Computed values

Compound; Symmetry; System; Functional; Volume [Å³ per atom]; measured
ordered Al0.5Ga1.5PN; I4/mmm, No. 139; -; r²SCAN; 13; -
BaSrO4; Pmmm; 1 + 1 superlattice; LDA; 16; -
dizinc stannate; I-42m, No. 121; -; rigid-ion Morse (force field); 14; -
ordered Cs0.75Rb0.25AsH; P1, No. 1; at 1 GPa; PBEsol; 25; -
germanium-IV; -; -; Tersoff (force field); 21; Ge (Fd-3m): volume = 22.64 Å³/atom (298 K, diffraction)
Mg2ZnO3; Immm; -; PBEsol; 9; -
Sc3Ru2Al; P4/mmm, No. 123; -; SG4; 17; -
Be4Si3CN8; C2, No. 5; -; PET-OMAD-S (machine-learned potential); 8; -
ordered In0.25Ga0.5Al0.25P; P3m1, No. 156; -; PBEsol; 21; -
MgZn5O6; P-3m1, No. 164; at 12 GPa; PBEsol; 9; -
W4CuAl5; P4/mmm, No. 123; -; r²SCAN; 15; -
ZrPtZn2; F-43m, No. 216; -; r²SCAN; 16; -
SbRhF6; R-3; -; LDA; 13; -
B20 cobalt monosilicide; -; -; LDA; 10; -
MgPt2In; P4/mmm; -; PET-OMat-S (machine-learned potential); 17; -
ferroelectric LiNbO3; R3c; -; r²SCAN; 11; volume = 10.62 Å³/atom (293 K, diffraction)